First-principles data

## SnPb5SeTe5 (space group Cm)
TPSS results
remark: doubtful
electron effective mass: 0.14 m_e

## Y4Au3Sb (space group I4/mmm), constrained to the Ca4Au3Sb lattice
DFT-r2SCAN results
density of states within about 0.2 eV of the Fermi level: 0.655 states/eV per atom

## manganese(II) sulfide (space group P4_2/mnm)
PET-OMat-S (machine-learned potential) results
remark: not the ground state
volume: 23.6 Å³/atom
experiment: MnS (F-43m): volume = 21.95 Å³/atom (diffraction)

## PrNi5 (space group P6/mmm), (0001) plane strained biaxially by +2.4%, remaining dimensions unchanged
PBEsol+SOC results
remark: doubtful
magnetic moment: 0.04 μB/atom